We ran r²SCAN+U on LiVO2 in Cmc21, #36 and found that its volume per atom is 9.2 Å³ per atom.
We ran DFT-r2SCAN on Ag5Ni2Sb2O10 in C2/m, #12 and found that its formation energy is -0.90 eV atom⁻¹.
We ran DFT-r2SCAN on La2ScP2 in P4/nmm, #129 and found that its volume per atom is 25.9 Å³ per atom.
We ran DFT-r2SCAN on SnSe in P63mc, #186 and found that its volume per atom is 30.8 Å³ per atom. In experiments on SnSe (Fm-3m), the volume is 27.27 Å³/atom (diffraction).